[PET-MAD-S 1.6 (machine-learned potential)] hexagonal Mg3ZnO4 (#187), at 1.5 GPa: volume = 10.9 Å³ per atom
[DFT (r2SCAN)] trigonal RbTlS (#156): volume = 34.5 Å³ per atom
[rVV10] ZrSn3S7Se (P3m1): volume = 23.9 Å³ per atom
[PET-OMat-S (machine-learned potential)] monoclinic Ga3AlN3Sb (#8), -2.4% biaxial strain in the (001) plane: volume = 14.7 Å³ per atom
[rigid-ion Morse (force field)] tetragonal Zn2SiO4 (#122): volume = 11.3 Å³ per atom [lab value: Zn2SiO4 (R-3): volume 12.42 Å³/atom (diffraction)]
[DFT (PBEsol)] zircon-type HfSiO4: volume = 10.7 Å³ per atom [lab value: volume 10.73 Å³/atom (diffraction)]
[DFT (PBEsol)] cubic Mg4Ag3PtSb4 (#215): volume = 22.0 Å³ per atom
[DFT (r2SCAN)] CsCl-type InLa: volume = 31.0 Å³ per atom
[MS-PBEl] Sn3Si5 (R3m): volume = 25.6 Å³ per atom
[HSE06+D3] orthorhombic YSeI (#59), -2% biaxial strain in the (001) plane: volume = 35.8 Å³ per atom
[r2SCAN+D4] stannite Cu2HgSiTe4: volume = 27.7 Å³ per atom
[rVV10] 1T-HfS2 (P-3m1): volume = 22.7 Å³ per atom
[DFT (r2SCAN)] monoclinic NaLiH2S2 (#5): volume = 18.3 Å³ per atom
[r2SCAN+rVV10] orthorhombic Hf2ZrTiO8 (#35), -1.2% biaxial strain in the (001) plane: volume = 11.8 Å³ per atom
[r2SCAN-L] hexagonal HfAuAl (#194): volume = 18.0 Å³ per atom
[DFT (PBEsol)] cubic MnGa4 (#229), +1% biaxial strain in the (001) plane: volume = 17.0 Å³ per atom
[hybrid DFT (HSE06)] tetragonal SrZrCo2 (#123) (remark: doubtful): volume = 21.3 Å³ per atom
[DFT (PBEsol)] tetragonal Ba2LaNbO6 (#87), -0.8% uniaxial strain along [100]: volume = 15.8 Å³ per atom [lab value: unstrained Ba2LaNbO6 (C2/m): volume 15.61 Å³/atom (300 K, diffraction)]
[TPSS] PbSiAs2 (I-42d): volume = 24.8 Å³ per atom
[MACE-MPA-0 (machine-learned potential)] Ru2IrAg (Pmmm): volume = 14.8 Å³ per atom
[DFT (r2SCAN)] tetragonal Lu2PdAg (#123): volume = 21.0 Å³ per atom
[DFT (r2SCAN)] tetragonal HfGeO4 (#141): volume = 11.5 Å³ per atom [lab value: HfGeO4 (I41/a): volume 10.34 Å³/atom (diffraction)]
[HSEsol] MgCd4S3Te2 (R3m): volume = 27.9 Å³ per atom
[DFT (r2SCAN)] trigonal HfTaGaC (#164), +0.5% biaxial strain in the (11-20) plane: volume = 15.2 Å³ per atom